{"formula": "germanium dichloride (GeCl2)", "sg": "No. 14", "xc": "rev-vdW-DF2", "E_form [eV/atom]": -0.92}
{"formula": "CsInBr2Cl", "sg": "No. 139", "xc": "r²SCAN+rVV10", "E_form [eV/atom]": -1.53}
{"formula": "Nb3Re", "sg": "No. 123", "xc": "r2SCAN meta-GGA", "E_form [eV/atom]": -0.21}
{"formula": "ZrCo3B2", "sg": "No. 191", "xc": "r2SCAN meta-GGA", "E_form [eV/atom]": -0.47}
{"formula": "BaHf2GeS6", "sg": "No. 26", "xc": "r2SCAN meta-GGA", "E_form [eV/atom]": -1.65}
{"formula": "Li2MnZr2Br12", "sg": "No. 162", "xc": "r²SCAN+rVV10", "E_form [eV/atom]": -1.53}
{"formula": "CdSb2S4", "sg": "No. 12", "xc": "r²SCAN+D4", "E_form [eV/atom]": -0.43}
{"formula": "NaCl-type ytterbium monoselenide", "xc": "r²SCAN+rVV10", "E_form [eV/atom]": -2.29, "observed": "formation enthalpy = -443.9 kJ/mol (298 K)"}
{"formula": "Re8RuAl2Si3", "sg": "No. 123", "case": "spin polarisation off", "xc": "r2SCAN meta-GGA", "E_form [eV/atom]": -0.32}
{"formula": "LiOsB", "sg": "No. 129", "xc": "r²SCAN+rVV10", "E_form [eV/atom]": -0.11}
{"formula": "CsHgCl3", "sg": "No. 139", "xc": "r²SCAN+rVV10", "E_form [eV/atom]": -1.50}
{"formula": "Na5LiBi2", "sg": "No. 123", "xc": "r²SCAN+rVV10", "E_form [eV/atom]": -0.46}
{"formula": "LaPdSb2", "sg": "No. 129", "xc": "DFT (PBEsol)", "E_form [eV/atom]": -0.91}
{"formula": "BaCuSi", "sg": "No. 187", "xc": "DFT (PBEsol)", "E_form [eV/atom]": -0.28}
{"formula": "beta-mercuric iodate", "xc": "r²SCAN+rVV10", "E_form [eV/atom]": -0.36}
{"formula": "NaLi3PdH4", "sg": "P-43m", "xc": "r2SCAN meta-GGA", "E_form [eV/atom]": -0.37}
{"formula": "Bi2CdSnO6", "sg": "No. 146", "xc": "HSE06 hybrid DFT", "E_form [eV/atom]": -1.25}
{"formula": "YPt5", "sg": "F-43m", "xc": "r2SCAN meta-GGA", "E_form [eV/atom]": -0.67}
{"formula": "strontium plumbate (SrPbO3)", "sg": "No. 161", "xc": "r2SCAN meta-GGA", "E_form [eV/atom]": -1.91, "observed": "SrPbO3 (Pnma): formation enthalpy = -949.4 kJ/mol (powder, 298.15 K, isoperibol solution calorimetry in 6M HCl)"}
{"formula": "CaYNiH5", "sg": "No. 107", "xc": "r2SCAN meta-GGA", "E_form [eV/atom]": -0.59}
{"formula": "Ho2Ni2AlB6", "sg": "No. 65", "xc": "r2SCAN meta-GGA", "E_form [eV/atom]": -0.67}
{"formula": "Mg2TiRu2", "sg": "I4/mmm", "xc": "DFT (PBEsol)", "E_form [eV/atom]": -0.24}
{"formula": "La2Hg2Cd12Zn3", "sg": "C2/m", "xc": "r2SCAN meta-GGA", "E_form [eV/atom]": -0.23}
{"formula": "RbNa2B3O6", "sg": "No. 9", "xc": "HSE06 hybrid DFT", "E_form [eV/atom]": -2.32}